First-principles data

ordered Ga0.5Al0.25In0.25As0.75Sb0.25 [Pmm2] by DFT (PBEsol) → density of states within about 0.4 eV of the Fermi level 0.033 states/eV per atom, energy of mixing from Ga2Al2As3Sb and Ga2In2As3Sb in the Pmm2 structure -1.502 meV/atom
Mg6SiSnGe(100) [Imm2], 9.2-Å-thick slab by DFT (PBE) → electron affinity 3.4 eV
zinc-blende aluminium phosphide(110), 5.8-Å-thick slab by r2SCAN meta-GGA → theoretical smallest direct gap 0.823 eV; vs lab value: bulk AlP (F-43m): smallest direct gap = 3.56 eV (300 K)
anatase-type zirconium oxide(110) [I41/amd], 4.2-Å-thick slab by RPBE → ionization energy 5.1 eV
WMoN [I41md], B incorporated on the N sublattice, 25% B-doped by DFT (PBE) → density of states within about 0.4 eV of the Fermi level 0.495 states/eV per atom
indium metal, (001)-cut slab, around 11 Å in thickness by DFT (PBEsol) → density of states within about 0.2 eV of the Fermi level 0.548 states/eV per atom
ZrSn3S8 [R-3m] by MACE-MPA-0 (machine-learned potential) → formation energy -0.6 eV/atom
ordered AgAl0.5In0.5 [Pmm2] by DFT (PBE) → density of states within about 0.4 eV of the Fermi level 0.294 states/eV per atom
GeSi3 [P-6m2], P substituting for Si (site 1 of 3), 1 in 24 by PET-MAD-S 1.6 (machine-learned potential) → substitution energy 0.0 eV
rock-salt hafnium monocarbide [Fm-3m] by DFT (PBEsol) → lattice constant a 4.605 Å; vs lab value: a = 4.64 Å (powder, X-ray diffraction)
ordered Mg0.75Zn0.25O [Cmmm], neutral Zn monovacancy, 32-site supercell by DFT (PBEsol) → net spin moment of the cell 2 μB, largest spin moment on one atom 0.201 μB
TaMoSe4 [Pmmn] by PET-OMAD-S (machine-learned potential) (remark: doubtful: it includes the strain energy of another functional's geometry) → formation energy -0.8 eV/atom
HfSiC2 [P63mc] by DFT (PBEsol) → lowest optical phonon at the zone centre (negative if imaginary) 45.76 cm⁻¹
BN [Fmm2], sheet, 3 layers by DFT-LDA → electron affinity 2.3 eV; vs lab value: BN (cubic, F-43m): electron affinity = -0.3 eV
ordered Zn2Sn0.5Si0.5O4 [I-4], neutral O monovacancy (next to 1 Si), 28-atom cell, chemical potentials of the pure elements by DFT (PBEsol) → formation energy 5.0 eV
In2PSb [P3m1] by PET-OMat-S+D3(BJ) (machine-learned potential) → lowest optical phonon at the zone centre (negative if imaginary) 31.05 cm⁻¹
Mo3MnAl2 [P4mm] by DFT (PBEsol) → density of states within about 0.4 eV of the Fermi level 0.705 states/eV per atom
BaHg [Pm-3m], neutral Ba monovacancy, 32-atom cell, Hg-rich growth conditions by r2SCAN meta-GGA → formation energy 0.7 eV
ordered Hf0.6Zr0.4S1.8Se0.2 [Cm], nanosheet, 2 layers thick by r²SCAN+D3(BJ) → mean distance to the nearest neighbour 2.553 Å, height between the outermost atoms 9.027 Å, mean spacing of the layers 5.928 Å
C15 TaV2 [Fd-3m], Hf substituting for Ta, 1 in 8 by r²SCAN+rVV10 (remark: doubtful) → density of states within about 0.4 eV of the Fermi level 1.118 states/eV per atom
B20 NiSi [P213], (001) surface, 6.8 Å film by DFT (PBE) → surface energy 0.9 J/m2
TiMoSe2Te2 [P3m1] by rev-vdW-DF2 → lattice constant a 3.496 Å, lattice constant c 13.36 Å
strontium hafnium oxide [Pnma] by DFT (PBE) → theoretical widest gap near the Fermi level 4.233 eV, theoretical gap between filled and empty levels 4.233 eV; vs lab value: SrHfO3 (Pnma): band gap = 6.1 eV (film, spectroscopic ellipsometry)
ordered W0.5Mo0.5Se2 [P-3m1], P incorporated on the Se sublattice (site 2 of 4), 1-in-24 replacement by PBE+D3(BJ) (remark: doubtful) → net spin moment of the cell 0.030 μB, largest spin moment on one atom 0.005 μB